Within HSE06+D4, the (100) ordered Mg0.6Zn0.4O surface (C2/m) (12.9 Å thick layer) is found to have an electron affinity of 4.62 eV. A neutral oxygen vacancy (V_O) (site 1 of 3) in thortveitite-type In2Si2O7 (33-atom host supercell) was studied in HSE06@PBE, where its theoretical widest gap near the Fermi level equals 3.402 eV and its theoretical gap between filled and empty levels equals 3.402 eV. Nitrogen on a lattice site (N_C) in a sheet of C (on 1 of 32 sublattice sites) was studied in RPBE (remark: doubtful: the moment doesn't fit the electron count, so bands are partly filled on this k-mesh), where its net spin moment of the cell equals 0.543 μB and its largest spin moment on one atom equals 0.037 μB. Within MACE-MPA-0 (machine-learned potential), a neutral niobium vacancy (V_Nb) in NbWTe4 (P-6m2) (24-atom host supercell, chemical potentials taken from the elemental phases) (remark: doubtful: it includes the strain energy of another functional's geometry) is found to have a defect formation energy of 2.66 eV. Within MACE-MPA-0+D3(BJ) (machine-learned potential), neutral aluminum on the sulfur site (Al_S) in ordered AlSe0.5S0.5 (R3m) (28-atom host supercell, chemical potentials taken from the elemental phases) is found to have a defect formation energy of 3.73 eV. Neutral silicon on the molybdenum site (Si_Mo) in ordered W0.5Mo0.5Si2 (P4/mmm) (24-atom host supercell, chemical potentials taken from the elemental phases) was studied in PW91 (remark: doubtful: it includes the strain energy of another functional's geometry), where its defect formation energy equals 5.35 eV. SiP (C2/m) was studied in DFT (r2SCAN), where its theoretical band gap equals 1.14 eV. In experiments on SiP (Cmc21), the band gap is 1.71 eV. CuPt-ordered In0.5Ga0.5As was studied in DFT (r2SCAN), where its lattice constant a equals 4.163 Å, its lattice constant c equals 20.48 Å, its density equals 5.419 g/cm³, its mean distance to the nearest neighbour equals 2.502 Å and its shortest distance between two atoms equals 2.447 Å.